First-principles data

| formula | symmetry | case | measured | theory | calculated smallest direct gap [eV] |
|---|---|---|---|---|---|
| zincblende gallium nitride | - | uniaxial [111] strain of +0.5% | unstrained GaN (zincblende, F-43m): band gap = 3.28 eV (0 K) | revPBE | 1.319 |
| ordered Sn$_{0.5}$Ge$_{0.5}$Se$_{0.75}$Te$_{0.25}$ | #6 | - | - | GW (G0W0 from PBE) | 0.948 |
| ordered Ge$_{0.5}$Si$_{0.5}$O$_{2}$ | #216 | - | - | LDA | 4.341 |
| WSSe | #164 | uniaxial [1$\bar{1}$00] strain of -2.4% | WSSe (alloy, P63/mmc): optical gap = 1.77 eV (1 layer, micro-photoluminescence peak) | PBE0 | 3.163 |
| ordered In$_{0.5}$Al$_{0.5}$As | #216 | in the InAlP$_{2}$ lattice | - | PBE | 1.007 |
| Si2N2O | Cmc21 | at 8 GPa | - | HSEsol | 7.136 |
| SnSi$_{2}$O$_{6}$ | #5 | -2.25% (001) biaxial strain | - | HSE06@PBE | 5.445 |
| ordered Sn$_{0.5}$Si$_{0.5}$O$_{2}$ | #51 | P = 1.5 GPa | - | HSE06@PBE | 4.335 |
| calcium tin zirconium oxide Ca$_{2}$SnZrO$_{6}$ | #225 | - | - | PBEsol | 3.766 |
| ordered SnGe$_{0.5}$Si$_{1.5}$N$_{4}$ | #6 | +0.75% shear, axes [010] and [100] | - | HSE06@PBE | 3.225 |
| ordered Mg$_{0.75}$Zn$_{0.25}$Te | #215 | ε$_{biax}$ = +2% in the (111) plane, all other strains zero | - | TPSS | 1.871 |
| ordered W$_{0.5}$Mo$_{0.5}$Te$_{2}$ | #187 | - | - | PBE | 0.926 |
| titanium dioxide(B) | #12 | P = 6 GPa | TiO2 (anatase, I41/amd) at ambient pressure: smallest direct gap = 3.98 eV (experiment quoted from earlier work) | PBEsol | 2.985 |
| ordered In$_{0.5}$Ga$_{0.5}$S$_{0.5}$Se$_{0.5}$ | - | 2D form, isotropic in-plane strain of -0.5% | - | HSE06@PBE | 2.173 |
| potassium scandium hafnium oxide KScHf$_{2}$O$_{6}$ | #123 | - | - | MS2 | 2.498 |
| lanthanum copper sulfide LaCuS$_{2}$ | #14 | P = 8 GPa | - | B3LYP | 2.525 |
| Ge2SiN4 | P21/m | +2% uniaxial strain along [001] | - | PBE0@PBE | 4.785 |
| potassium lanthanum hafnium oxide KLaHf$_{2}$O$_{6}$ | #123 | - | - | HSEsol | 5.130 |
| yttrium gallium nitride Y$_{3}$GaN$_{4}$ | #65 | in the Y$_{3}$InN$_{4}$ lattice | - | HSE06@PBE | 1.771 |
| InB$_{7}$N$_{8}$ | #35 | - | - | PBE+D3(BJ) | 2.693 |
| carbon dioxide | #180 | - | - | PBE | 5.987 |
| Sn3SiO8 | P2/m | at 5 GPa | - | HSE06@PBE | 3.569 |
| PbGe$_{5}$Si$_{10}$ | #1 | - | - | PBEsol | 0.290 |
| AgZn2InSe4 | I-42m | at 0.5 GPa | - | LDA | 0.177 |
| Ag3AsSe3 | R3c | +2.25% biaxial strain in the (0001) plane | - | PBE+D3(BJ) | 0.714 |
| ordered NaMnP$_{0.25}$As$_{0.75}$ | #99 | -0.8% (100) biaxial strain | - | LDA | 0.371 |
| Cd$_{3}$SeTe$_{2}$ | #156 | uniaxial [1$\bar{1}$00] strain of +1% | - | PBE0@PBE | 1.571 |
| ordered In$_{0.75}$Ga$_{0.25}$N | #6 | uniaxial strain ∥ [010]: +3%, transverse dimensions constant | - | HSEsol | 0.904 |
| ordered AlP$_{0.5}$As$_{0.5}$ | #156 | uniaxial [0001] strain of -1.6% | - | HSE06@PBE | 2.597 |
| baddeleyite-type hafnia | - | - | smallest direct gap = 5.61 eV (monoclinic, powder, 300 K, diffuse reflectance) | r²SCANh | 5.533 |
| tungsten(VI) oxide | #221 | ε$_{biax}$ = +1% in the (001) plane, all other strains zero | unstrained WO3 (P21/c): smallest direct gap = 3.5 eV (direct optical gap, photoelectrochemical) | GW (G0W0 from PBE) | 2.135 |
| ordered Hf$_{0.5}$Zr$_{0.5}$O$_{2}$ | #115 | +0.8% (110) biaxial strain | - | GW (G0W0 from PBE) | 5.956 |